Relaxed structures from a DFT study of interstitial As in PbZrO3 (Pbam)

They can include metastable forms and reference structures, such as a clean host or a free molecule. Learned potentials proposed many of the starting structures, and made any amorphous part.

A periodic cell (1 As, 48 O, 16 Pb and 16 Zr atoms, charge -2, net moment 1 μB), relaxed in DD-RSH-CAM:
81
Lattice="-5.9157 0 8.2202 5.9157 0 8.2202 0 11.8259 0" pbc="T T T"
O 0.176 2.918 1.926
O -0.274 9.021 1.926
Zr 1.407 4.585 2.046
O 0.026 0.091 2.103
O -0.018 5.97 2.094
Zr 1.5 10.467 2.115
O -1.541 1.654 4.109
Pb 0.947 1.916 4.109
O 1.657 4.327 4.108
Pb -1.888 4.41 4.11
Pb 1.812 7.603 4.115
O -1.666 7.75 4.109
O 0.962 9.821 4.108
Pb -1.24 10.069 4.102
O -2.958 5.919 5.774
O 0.027 0.091 6.118
O 2.957 5.92 6.104
O -0.017 5.97 6.123
Zr 1.5 10.468 6.101
Zr -1.577 1.428 6.172
O 3.19 3.079 6.167
Zr -4.463 4.462 6.207
Zr 1.41 4.585 6.17
Zr -1.455 7.38 6.207
O 2.724 8.76 6.161
Zr -4.339 10.413 6.172
O -2.959 0.009 6.274
O 0.178 2.92 6.294
O -2.735 3.122 6.282
O -3.183 8.719 6.285
O -0.27 9.018 6.292
O 2.961 0.004 6.657
Pb 1.133 1.674 8.109
Pb 4.148 4.076 8.125
Pb 1.762 7.769 8.127
Pb 4.777 10.173 8.104
O -1.265 1.647 8.244
O 4.657 1.642 8.193
O -4.167 4.423 8.231
O 1.752 4.425 8.206
O -1.755 7.413 8.23
O 4.163 7.416 8.206
O -4.658 10.198 8.243
O 1.264 10.192 8.193
Pb -4.779 1.669 8.331
Pb -1.767 4.073 8.312
Pb -4.152 7.767 8.312
Pb -1.136 10.17 8.332
O -2.961 0.009 9.781
O 0.268 2.822 10.144
O -0.18 8.92 10.143
O 2.959 0.006 10.162
O 3.18 3.121 10.152
Zr 1.452 4.462 10.231
Zr 4.46 7.38 10.23
O 2.732 8.719 10.153
Zr -1.501 1.373 10.336
Zr 4.339 1.429 10.265
O -2.727 3.079 10.276
O -2.959 5.918 10.332
O 0.013 5.87 10.313
Zr -1.413 7.255 10.266
O -3.192 8.761 10.27
Zr 1.577 10.415 10.265
O -0.029 11.748 10.315
O 2.955 5.922 10.663
As -2.957 0.006 12.328
Pb 1.239 1.773 12.339
O -0.964 2.019 12.329
O 1.662 4.091 12.328
Pb -1.816 4.237 12.323
Pb 1.886 7.432 12.327
O -1.661 7.513 12.329
Pb -0.949 9.923 12.329
O 1.54 10.187 12.328
Zr -1.503 1.373 14.322
O 0.014 5.869 14.344
O -0.028 11.749 14.335
Zr -1.411 7.255 14.391
O 0.274 2.817 14.51
O -0.179 8.922 14.511

A periodic cell (1 As, 48 O, 16 Pb and 16 Zr atoms, charge -3), relaxed in DD-RSH-CAM:
81
Lattice="-5.9157 0 8.2202 5.9157 0 8.2202 0 11.8259 0" pbc="T T T"
O 0.03 3.005 1.767
Zr -1.431 7.489 2.048
Zr 1.368 4.512 2.085
O 0.506 8.328 2.068
Zr 1.316 10.376 2.058
O 0.533 0.5 2.178
O -0.174 5.78 2.251
Pb -1.785 4.434 3.841
Pb 1.636 7.553 3.981
O -1.331 1.6 4.113
O 1.674 4.231 4.105
O -1.71 7.625 4.136
O 1.571 10.065 4.089
Pb 1.161 1.476 4.342
Pb -1.523 10.207 4.774
O 0.059 0.016 5.919
O 2.999 5.849 6.01
O 2.913 0.059 6.07
O -2.887 5.829 6.1
O 0.019 5.895 6.082
O -2.944 0.006 6.172
Zr -1.557 1.483 6.214
O 0.139 2.845 6.204
O 3.134 3.089 6.21
Zr 1.373 4.443 6.206
Zr -1.45 7.287 6.218
O 0.014 8.851 6.229
Zr 1.476 10.339 6.168
Zr -4.426 10.358 6.176
O -2.831 3.02 6.447
O 2.889 8.801 6.427
O -2.987 8.842 6.454
Pb 4.486 10.38 7.564
Pb -1.968 4.356 8.116
Pb 1.803 7.433 8.09
O -1.145 1.303 8.241
O 4.583 1.375 8.226
O -4.25 4.605 8.225
O 4.235 7.244 8.248
O -4.624 10.386 8.238
Pb 1.254 1.386 8.335
Pb 4.202 4.2 8.347
O 1.698 4.513 8.254
O -1.518 7.288 8.26
O 1.409 10.566 8.252
Pb -4.173 7.605 8.36
Pb -4.747 1.621 8.465
Pb -1.544 10.155 8.528
O -2.914 2.962 9.993
O -2.924 8.918 9.951
O 2.397 8.364 10.144
O 0.236 2.735 10.227
O 3.222 3.149 10.204
O 2.453 0.56 10.311
Zr 4.412 1.328 10.307
Zr -1.579 1.469 10.264
Zr 1.399 4.434 10.284
Zr -1.416 7.303 10.307
O -0.235 9.089 10.282
As 4.426 10.334 10.275
Zr 1.635 10.368 10.285
O -2.749 11.621 10.259
O 0.071 5.95 10.43
O -3.076 6.067 10.363
O 2.983 5.848 10.602
O -0.025 11.776 10.637
Pb -1.357 10.334 11.982
Pb 1.201 1.444 12.085
Pb 1.784 7.405 12.119
O -1.449 1.714 12.298
O 1.669 4.177 12.334
O -1.707 7.632 12.322
O 1.628 10.129 12.338
Pb -1.872 4.345 12.661
O -0.044 5.848 14.221
O -0.001 11.807 14.162
Zr -1.473 1.464 14.341
Zr -1.401 7.328 14.343
Zr 1.391 4.437 14.351
O 0.031 2.95 14.528
O -0.035 8.85 14.459

A periodic cell (48 O, 16 Pb and 16 Zr atoms), relaxed in DD-RSH-CAM:
80
Lattice="-5.9157 0 8.2202 5.9157 0 8.2202 0 11.8259 0" pbc="T T T"
O 0.216 2.849 2.021
O 0.016 5.951 1.966
O -0.194 8.989 1.956
Zr 1.384 4.5 2.087
Zr -1.431 7.362 2.082
O 0.018 0.04 2.317
Pb 1.058 1.503 4.12
O -1.296 1.745 4.098
Pb -1.839 4.088 4.121
O 1.739 4.45 4.111
O -1.715 7.408 4.107
Pb 1.785 7.75 4.129
O 1.304 10.089 4.112
Pb -1.135 10.299 4.304
O -0.013 11.822 5.822
O -2.946 -0.001 6.056
O 2.946 0.022 6.103
O -2.789 3.059 6.062
O 3.187 3.118 6.13
Zr 1.396 4.498 6.149
O 2.72 8.738 6.124
O -3.148 8.79 6.058
Zr 4.363 1.434 6.192
Zr -1.555 1.456 6.193
O 0.209 2.826 6.18
O 0.023 5.949 6.227
Zr -1.447 7.311 6.162
O -0.253 9.043 6.169
Zr -4.386 10.41 6.188
Zr 1.557 10.416 6.191
O -2.97 5.931 6.401
O 2.952 5.924 6.517
O -1.242 1.483 8.217
O 4.692 1.513 8.214
Pb -4.777 1.841 8.241
O -4.276 4.185 8.221
O 1.652 4.167 8.21
Pb 4.039 4.44 8.187
Pb 1.874 7.403 8.197
O -1.662 7.676 8.219
O 4.244 7.676 8.211
Pb -1.157 10.018 8.226
O 1.207 10.349 8.213
O -4.673 10.368 8.217
Pb 1.145 1.836 8.253
Pb 4.771 10.004 8.254
Pb -1.853 4.407 8.408
Pb -4.071 7.462 8.392
O -2.965 5.928 9.914
O 2.948 5.924 9.922
O 0.198 2.845 10.193
O -0.043 5.887 10.168
O -0.236 9.015 10.247
O 2.946 0.019 10.289
Zr -1.528 1.42 10.268
Zr 4.362 1.428 10.256
O -2.72 3.134 10.27
O 3.16 3.097 10.321
Zr 1.419 4.495 10.292
Zr -1.402 7.356 10.306
O -3.204 8.719 10.287
O 2.743 8.758 10.31
Zr -4.406 10.446 10.274
Zr 1.553 10.421 10.254
O -2.953 0.006 10.362
O -0.032 11.811 10.575
O -1.321 1.77 12.33
O 1.694 4.437 12.321
O -1.75 7.392 12.326
O 1.283 10.1 12.316
Pb -1.076 10.366 12.268
Pb -1.801 4.105 12.373
Pb 1.818 7.766 12.363
Pb 1.107 1.573 12.472
O 0.012 0.038 14.046
O 0.23 2.821 14.389
Zr 1.429 4.537 14.385
O -0.04 5.902 14.447
Zr -1.408 7.363 14.364
O -0.203 9.008 14.421

A periodic cell (1 As, 48 O, 16 Pb and 16 Zr atoms, charge +5), relaxed in HSE06:
81
Lattice="-5.9157 0 8.2202 5.9157 0 8.2202 0 11.8259 0" pbc="T T T"
O 0.298 2.765 1.898
O -0.308 9.157 1.925
Zr -1.431 7.397 2.029
Zr 1.447 4.62 2.096
O 0.281 0.305 2.156
O 0.004 5.958 2.15
Pb -1.807 4.441 3.998
O -1.342 1.701 4.117
O 1.64 4.215 4.124
O -1.597 7.724 4.112
O 1.235 10.075 4.082
Pb -1.162 10.134 4.196
Pb 1.818 7.449 4.296
Pb 1.138 1.597 4.58
O 3.031 5.887 5.846
O 2.902 0.012 6.032
O 0.034 0.053 5.966
O -2.742 5.669 5.98
Zr 4.288 1.462 6.142
O 0.128 6.059 6.109
Zr -1.427 7.367 6.136
Zr -4.4 10.202 6.139
O -3.061 0.012 6.24
Zr -1.556 1.431 6.156
Zr 1.412 4.52 6.172
O 2.698 8.667 6.236
Zr 1.526 10.338 6.156
O 0.148 2.856 6.299
O 3.09 3.086 6.31
O -0.264 9.071 6.301
O -3.16 8.653 6.352
O -3.031 2.834 6.492
Pb -4.598 1.351 7.32
Pb -1.835 4.553 8.038
Pb 4.708 10.393 8.142
O -1.154 1.22 8.218
O 4.613 1.258 8.198
Pb 1.18 1.451 8.162
Pb 4.146 4.323 8.175
O -4.142 4.79 8.231
O 1.809 4.755 8.223
O -1.777 7.072 8.218
O 4.139 7.195 8.215
Pb -4.146 7.41 8.184
Pb 1.738 7.42 8.204
Pb -1.17 10.283 8.215
O -4.767 10.494 8.199
O 1.21 10.557 8.212
As -4.402 1.48 9.861
O -3.138 2.704 10.095
O 0.172 2.861 10.136
O 3.185 3.122 10.097
O -3.132 8.715 10.087
O -0.226 9.023 10.138
O -3.178 0.204 10.214
O 2.683 8.647 10.182
Zr -4.44 10.182 10.239
Zr -1.342 1.467 10.27
Zr 4.29 1.458 10.255
Zr 1.441 4.493 10.256
Zr -1.405 7.342 10.268
Zr 1.552 10.348 10.258
O 0.158 6.045 10.402
O 2.995 11.777 10.362
O -2.789 5.732 10.537
O -0.001 11.814 10.505
O 3.028 5.898 10.627
Pb 1.742 7.422 12.087
Pb 1.144 1.594 12.205
O -1.291 1.744 12.315
O 1.685 4.137 12.323
O -1.616 7.698 12.319
O 1.268 10.046 12.321
Pb -1.13 10.116 12.253
Pb -1.81 4.469 12.461
O 0.124 0.144 14.223
O 0.045 5.967 14.272
Zr 1.417 4.516 14.354
Zr -1.403 7.378 14.404
O 0.141 2.875 14.527
O -0.277 9.098 14.484

A periodic cell (1 As, 48 O, 16 Pb and 16 Zr atoms, charge -2, atomic moments summing to 0.7 μB), relaxed in r2SCAN with forces of up to 0.15 eV/Å left:
81
Lattice="-5.9157 0 8.2202 5.9157 0 8.2202 0 11.8259 0" pbc="T T T"
O -0.2 9.009 1.805
O 0.112 2.908 1.864
Zr 1.426 4.491 2.032
Zr -1.427 7.414 2.024
Zr 1.496 10.401 2.133
O 0.014 5.969 2.209
O -0.006 0.049 2.382
O -1.671 1.753 4.107
Pb 0.906 1.805 4.11
O 1.667 4.254 4.109
Pb -1.819 4.473 4.114
Pb 1.718 7.372 4.111
O -1.671 7.809 4.109
O 0.972 9.688 4.108
Pb -1.258 10.278 4.096
O -2.962 5.921 5.734
O -0.015 0.038 5.842
O 2.958 5.919 5.939
O 0.003 5.956 6.01
Zr 1.497 10.401 6.083
Zr -1.553 1.472 6.201
Zr 1.428 4.492 6.184
Zr -1.427 7.414 6.192
Zr -4.365 10.364 6.203
O -2.971 0.019 6.274
O 3.134 3.069 6.35
O 2.785 8.772 6.345
O 0.123 2.902 6.363
O -0.182 8.991 6.422
O -2.779 3.112 6.46
O -3.128 8.739 6.471
O 2.957 0.009 6.651
Pb 4.181 4.327 8.145
Pb 1.723 7.526 8.142
O -1.127 1.222 8.238
O 4.799 1.214 8.198
Pb 1.279 1.435 8.166
O -4.157 4.783 8.213
O 1.763 4.786 8.224
O -1.766 7.053 8.212
O 4.154 7.058 8.224
Pb 4.624 10.419 8.164
O -4.8 10.625 8.239
O 1.126 10.615 8.199
Pb -4.624 1.424 8.274
Pb -1.725 4.315 8.295
Pb -4.184 7.515 8.293
Pb -1.282 10.408 8.272
O -2.956 0.002 9.788
O 0.178 2.852 10.012
O 3.122 3.098 9.964
O 2.774 8.727 9.976
O -2.79 3.065 10.09
O -3.139 8.768 10.089
O -0.128 8.941 10.074
Zr 4.364 1.476 10.235
Zr 1.425 4.428 10.245
Zr 1.552 10.368 10.236
O 2.97 11.82 10.162
Zr -1.431 7.348 10.251
Zr -1.498 1.44 10.354
O -0.005 5.886 10.429
O -2.957 5.918 10.498
O 0.016 11.804 10.595
O 2.962 5.917 10.701
As -2.954 0.004 12.33
Pb 1.256 1.562 12.343
O -0.973 2.152 12.328
O 1.67 4.03 12.328
Pb -1.724 4.47 12.33
Pb 1.819 7.369 12.321
O -1.673 7.587 12.328
Pb -0.911 10.035 12.327
O 1.668 10.082 12.33
O 0.006 11.794 14.055
O -0.013 5.876 14.225
Zr -1.498 1.44 14.304
Zr 1.424 4.428 14.414
Zr -1.43 7.35 14.405
O 0.197 2.833 14.634
O -0.117 8.935 14.571

A periodic cell (1 As, 48 O, 16 Pb and 16 Zr atoms, charge +4, atomic moments summing to 0.8 μB), relaxed in r2SCAN with forces of up to 0.14 eV/Å left:
81
Lattice="-5.9157 0 8.2202 5.9157 0 8.2202 0 11.8259 0" pbc="T T T"
O -0.158 3.169 1.941
O -0.192 9.049 1.885
Zr -1.47 7.543 2.049
Zr -1.497 1.308 2.12
O -0.181 5.758 2.134
O 0.17 0.161 2.363
O 1.631 4.115 4.113
Pb 1.807 7.543 4.097
O -1.696 7.747 4.109
O 1.35 10.01 4.12
Pb 1.2 1.465 4.242
O -1.294 1.708 4.152
Pb -1.137 10.294 4.259
Pb -1.624 4.324 4.654
O 0.109 0.051 5.872
O 3.038 5.832 5.896
O -2.91 5.864 5.87
O -0.074 5.87 6.013
Zr 4.387 1.407 6.139
O -2.82 11.671 6.114
O 3.071 11.711 6.055
Zr -1.525 1.387 6.192
Zr 1.391 4.448 6.176
Zr -1.44 7.414 6.184
Zr -4.386 10.354 6.153
Zr 1.555 10.354 6.202
O 0.107 2.864 6.349
O 3.037 2.966 6.307
O -2.781 3.07 6.329
O -3.235 8.633 6.35
O 2.689 8.643 6.327
O -0.25 9.069 6.292
Pb 4.343 4.562 7.33
Pb -4.762 1.376 8.046
O -1.14 1.111 8.24
O 4.741 1.13 8.248
Pb 1.227 1.556 8.196
Pb -1.739 4.441 8.231
O 1.703 4.712 8.221
O -4.121 4.758 8.232
O -1.78 7.087 8.224
O 4.135 7.182 8.216
Pb 1.744 7.349 8.18
Pb -4.197 7.418 8.225
Pb -1.243 10.349 8.231
Pb 4.69 10.358 8.199
O 1.186 10.606 8.236
O -4.735 10.679 8.232
As 4.434 4.438 9.943
O 0.202 2.8 10.048
O -2.791 3.055 10.119
O 2.659 8.581 10.12
O -3.196 8.692 10.103
O 3.197 3.108 10.21
O -0.269 9.089 10.158
Zr -1.503 1.423 10.281
Zr -4.331 4.441 10.292
Zr 1.33 4.45 10.286
Zr -1.432 7.417 10.263
Zr 1.522 10.337 10.276
Zr -4.361 10.382 10.281
O -0.007 5.943 10.399
O -2.793 11.686 10.425
O 2.996 11.751 10.407
O 3.185 5.653 10.54
O 0.088 0.029 10.647
O -2.959 5.915 10.599
Pb -1.77 4.388 12.203
Pb -1.21 10.33 12.175
Pb 1.193 1.502 12.268
O -1.262 1.8 12.333
O 1.495 4.138 12.337
O -1.688 7.767 12.329
O 1.356 9.976 12.348
Pb 1.783 7.508 12.425
O 0.219 0.208 14.185
O 0.016 5.993 14.344
Zr 1.443 4.473 14.352
Zr -1.432 7.523 14.368
O -0.23 9.114 14.59
O 0.04 2.984 14.683

A periodic cell (1 As, 48 O, 16 Pb and 16 Zr atoms, charge -2, atomic moments summing to 0.7 μB), relaxed in r2SCAN:
81
Lattice="-5.9157 0 8.2202 5.9157 0 8.2202 0 11.8259 0" pbc="T T T"
O 0.174 2.856 1.786
O -0.132 8.948 1.862
Zr 1.423 4.419 2.035
Zr -1.418 7.35 2.035
Zr -1.493 1.444 2.137
O -0.002 5.886 2.205
O 0.024 11.814 2.408
As -2.957 0.005 4.111
Pb 1.256 1.502 4.118
O -0.975 2.149 4.112
O 1.672 4.029 4.111
Pb -1.756 4.477 4.114
Pb 1.83 7.361 4.114
O -1.665 7.589 4.111
Pb -0.905 10.041 4.111
O 1.682 10.11 4.112
O 2.958 5.917 5.727
O 0.02 11.809 5.815
O -2.954 5.915 5.941
O -0.006 5.881 6.018
Zr -1.494 1.443 6.086
Zr 4.362 1.482 6.207
Zr 1.424 4.418 6.189
Zr -1.418 7.352 6.188
Zr 1.552 10.357 6.21
O 2.956 0.009 6.289
O -2.78 3.069 6.35
O -3.138 8.769 6.348
O 0.182 2.847 6.435
O -0.127 8.946 6.357
O 3.126 3.099 6.486
O 2.785 8.737 6.479
O -2.958 0.006 6.642
Pb -1.74 4.348 8.139
Pb -4.183 7.502 8.141
O -1.107 1.187 8.204
O 4.807 1.187 8.239
Pb -4.628 1.422 8.172
O -4.149 4.797 8.225
O 1.765 4.798 8.218
O -1.77 7.046 8.225
O 4.144 7.049 8.218
Pb -1.293 10.425 8.177
O -4.808 10.651 8.204
O 1.106 10.651 8.24
Pb 1.289 1.421 8.269
Pb 4.179 4.338 8.304
Pb 1.735 7.491 8.302
Pb 4.626 10.423 8.269
O 2.961 0.002 9.803
O -2.792 3.099 9.96
O -3.132 8.738 9.962
O -0.188 8.995 10.012
O 0.123 2.896 10.084
O 3.131 3.066 10.089
O 2.77 8.763 10.103
O -2.953 0.002 10.154
Zr -1.555 1.484 10.235
Zr -4.364 10.36 10.236
Zr 1.416 4.489 10.256
Zr -1.427 7.423 10.254
O 0.009 5.964 10.426
Zr 1.491 10.398 10.357
O 2.961 5.915 10.503
O -0.02 0.033 10.629
O -2.957 5.919 10.717
O -1.685 1.732 12.331
Pb 0.903 1.799 12.333
O 1.665 4.248 12.332
Pb -1.831 4.482 12.331
Pb 1.754 7.373 12.326
O -1.674 7.811 12.332
O 0.972 9.691 12.332
Pb -1.259 10.337 12.326
O -0.023 0.029 14.036
O 0.004 5.959 14.239
Zr 1.491 10.397 14.306
Zr 1.415 4.491 14.407
Zr -1.426 7.423 14.409
O 0.127 2.895 14.584
O -0.18 8.988 14.655
